Simulation summary

1. ordered AlAs0.5P0.5 (space group P3m1, No. 156), (11-20) slab, 3.9 Å film: HSE06@PBE theoretical band gap 2.9 eV
2. In2NP (space group P3m1, No. 156), (11-20) slab, 3.9 Å film: HSE06 theoretical band gap 2.4 eV
3. B2Te5 (space group I4/m, No. 87): PBEsol+D3(BJ) theoretical band gap 0.8 eV
4. SnBiSbTe4, 2D sheet: HSE06 theoretical band gap 0.9 eV
5. ordered TlCl0.5I0.5 (space group Amm2, No. 38), 2D sheet, 2 layers: HSE06@PBE theoretical band gap 2.2 eV
6. beta-Si3N4 (space group P63/m), (0001) surface, 5.9 Å film: HSE06 theoretical band gap 3.5 eV; vs measured: bulk Si3N4 (cubic spinel, Fd-3m): band gap = 4.8 eV (powder, soft X-ray absorption and emission spectroscopy)
7. orthorhombic tridymite (silica) (space group C2221, No. 20): HSE06@PBE theoretical band gap 7.3 eV; vs measured: SiO2 (amorphous, fused silica): band gap = 9.0 eV (298 K)
8. FeCo (space group Cmmm, No. 65), (010) slab, 4.0 Å film: PBE theoretical band gap 0.0 eV; vs measured: bulk FeCo (phase not stated): band gap = 0 eV (metallic, no gap)
9. sylvite (potassium chloride): r²SCAN theoretical band gap 5.8 eV; vs measured: band gap = 8.7 eV
10. Sn2PbS3 (space group P-3m1, No. 164): PBEsol theoretical band gap 0.0 eV
11. Au (space group Fm-3m), (001) surface, 12.5 Å film: PBEsol theoretical band gap 0.0 eV; vs measured: bulk Au (Fm-3m): band gap = 0 eV (a metal, no gap)
12. matlockite-type BaFCl (space group P4/nmm), (100) surface, 6.6 Å film: LDA theoretical band gap 4.7 eV
13. CdHg2Te3 (space group Imm2, No. 44): PBEsol theoretical band gap 0.0 eV
14. Al2NP (space group P3m1, No. 156), (11-20) slab, 7.0 Å film: HSEsol theoretical band gap 2.3 eV
15. BaSrBiSb5 (space group P4/mmm, No. 123): LDA (VWN) theoretical band gap 0.0 eV
16. TiPtSiGe (space group Pmn21, No. 31): r²SCAN theoretical band gap 0.0 eV